{"compound": "α-BLi₃O₃", "method": "BLYP", "a-axis lattice constant [Å]": 3.322, "lattice constant b [Å]": 9.245, "unit-cell edge length c [Å]": 8.446, "angle β between lattice vectors a and c [deg]": 101.90}
{"compound": "As₂K₃S₈Sm", "space_group": "C2/c, #15", "method": "r2SCAN", "a-axis lattice constant [Å]": 10.456, "unit-cell edge length c [Å]": 8.907, "angle β between lattice vectors a and c [deg]": 117.00}
{"compound": "wurtzstannite CdCu₂GeS₄", "experiment": "a = 7.702, b = 6.549, c = 6.293 Å (orthorhombic wurtzite-like, diffraction, on the paper's own axes)", "method": "rev-vdW-DF2", "a-axis lattice constant [Å]": 7.722, "lattice constant b [Å]": 6.562, "unit-cell edge length c [Å]": 6.320}
{"compound": "Nb₂S₁₁Tl₄", "space_group": "P1̄, #2", "method": "B3LYP", "a-axis lattice constant [Å]": 8.469, "lattice constant b [Å]": 9.611, "unit-cell edge length c [Å]": 13.819, "angle between the b and c axes [deg]": 71.86, "angle β between lattice vectors a and c [deg]": 88.40, "lattice angle γ [deg]": 84.03}
{"compound": "Na2CdGe2Se6", "space_group": "Cc", "method": "PBEsol", "a-axis lattice constant [Å]": 7.582, "lattice constant b [Å]": 13.247, "unit-cell edge length c [Å]": 12.075, "angle β between lattice vectors a and c [deg]": 99.07}
{"compound": "CSnZr₂ MAX phase", "space_group": "P6₃/mmc, #194", "experiment": "a = 3.358 Å (powder)", "method": "vdW-DF-cx", "a-axis lattice constant [Å]": 3.351, "unit-cell edge length c [Å]": 14.542}
{"compound": "rutile CoF₂", "experiment": "a = 4.696, c = 3.179 Å (293 K, diffraction)", "method": "PBE0", "a-axis lattice constant [Å]": 4.712, "unit-cell edge length c [Å]": 3.185}
{"compound": "orthorhombic PdS2", "space_group": "Pbca", "experiment": "a = 5.46, b = 5.541, c = 7.531 Å (powder, on the paper's own axes)", "method": "LAK", "a-axis lattice constant [Å]": 5.569, "lattice constant b [Å]": 5.651, "unit-cell edge length c [Å]": 8.136}